Pt<sub>8</sub>Co (No. 139) / mBEEF / net magnetic moment μ 0.38 μ_B/atom
AuMgBa<sub>2</sub> (No. 123) / PBEsol / direction-averaged ρλ 13.64 10⁻¹⁶ Ω m² / ρ<sub>0λ</sub> within the basal plane 12.81 10⁻¹⁶ Ω m² / ρ<sub>0λ</sub> along c 15.68 10⁻¹⁶ Ω m² / polycrystalline Poisson's ratio ν (Hill average) 0.279 / polycrystalline longitudinal sound velocity 2.669 km s⁻¹ / v<sub>t</sub> (polycrystal) 1.478 km s⁻¹
MgPdYGe<sub>2</sub> (No. 119) / MACE-MPA-0 (machine-learned potential) / ΔH<sub>f</sub> -0.71 eV atom⁻¹
WHf<sub>3</sub>O<sub>8</sub> (No. 71) / BLYP (remark: doubtful: it includes the strain energy of another functional's geometry) / ΔH<sub>f</sub> -3.18 eV atom⁻¹
CoPt<sub>2</sub>Mo (No. 123) / HSE12s / net magnetic moment μ 0.63 μ_B/atom
TiLi<sub>2</sub>F<sub>6</sub> (No. 162), +2.25% shear, axes [0001] and [1-100] / r2SCAN / min. optical phonon freq. at Γ (imag. as negative) 180.0 cm⁻¹ / average ε<sub>∞</sub> 2.461 / static refractive index n(0) averaged over directions 1.569
SnIrRuMg (No. 216) / TM / density of states within about 0.2 eV of the Fermi energy 0.344 states/eV per atom / mean Fermi velocity ⟨v<sub>F</sub>⟩ 7.366 10⁵ m/s
LaRuRh (Imma) / HISS / density of states within about 0.2 eV of the Fermi energy 0.462 states/eV per atom
Th<sub>3</sub>Te<sub>3</sub>H<sub>3</sub>IBr<sub>2</sub> (No. 8), in the Th<sub>3</sub>Se<sub>3</sub>H<sub>3</sub>IBr<sub>2</sub> lattice / HSE06+D3(BJ) / calculated direct band gap 2.704 eV
Sc2HfN (Immm) / rVV10 / calculated band gap 0.00 eV
Zn<sub>3</sub>CdTe<sub>4</sub> (No. 6), in the MgZn<sub>3</sub>Te<sub>4</sub> lattice / PBEsol (remark: doubtful) / static ε<sub>r</sub> 11.2
Rh<sub>6</sub>MoSi (No. 123) / PET-OMAD-S (machine-learned potential) / G<sub>H</sub> 137.3 GPa / VRH Young's modulus 352.5 GPa / elastic constant C<sub>11</sub> 494.2 GPa / elastic constant C<sub>12</sub> 129.1 GPa / elastic constant C<sub>13</sub> 195.0 GPa / elastic constant C<sub>33</sub> 423.7 GPa
Co<sub>4</sub>NbTaB<sub>4</sub> (No. 65) / r²SCAN+rVV10 / ΔH<sub>f</sub> -0.52 eV atom⁻¹
HfCs<sub>2</sub>Cl<sub>2</sub>I<sub>4</sub> (No. 12) / LDA (remark: doubtful) / average electron effective mass 0.98 m0
Nb2Ru (I4/mcm) / r2SCAN (remark: without LO-TO splitting) / highest optical phonon frequency at Γ 266 cm⁻¹
SnTiGe2Te2 (#99) / rev-vdW-DF2 / density of states within about 0.2 eV of the Fermi energy 0.466 states/eV per atom
orthorhombic perovskite InBiO<sub>3</sub> (No. 33), (010)-plane biaxial strain: +0.5% / HSE06 / min. optical phonon freq. at Γ (imag. as negative) 32.53 cm⁻¹
Hg<sub>2</sub>Cd<sub>2</sub>BeTe<sub>5</sub> (No. 1) / PET-OMat-S (machine-learned potential) / ΔH<sub>f</sub> -0.31 eV atom⁻¹
Y2AlSi2 (Immm), -0.5% biaxial strain in the (001) plane / HISS / average volume per atom 20.0 A^3/atom; vs expt.: unstrained Y2AlSi2 (Immm): volume = 20.17 Å³/atom (diffraction)
HfZrTiN3 (P-3m1) / HSEsol / calculated band gap 0.00 eV
SnBi<sub>12</sub>O<sub>20</sub> (No. 197), -3.6% uniaxial deformation along [111] / r2SCAN / cell parameter a 10.22 Å / crystal density 9.173 g/cm³ / nearest-neighbor distance averaged over all atoms 2.078 Å / shortest center-to-vertex distance in the O coordination polyhedron 1.956 Å / longest O–neighbour distance in the first coordination sphere 2.260 Å / mean strain normal to the load axis 1.224 %
TiS<sub>2</sub> (No. 186) / HSE12 / calculated band gap 0.96 eV; vs expt.: TiS2 (1T, P-3m1): band gap = 0.17 eV
LaSc (No. 164) / r²SCAN+SOC / ΔH<sub>f</sub> 0.07 eV atom⁻¹
CdLi<sub>2</sub>I<sub>4</sub> (No. 65) / LDA / calculated direct band gap 2.062 eV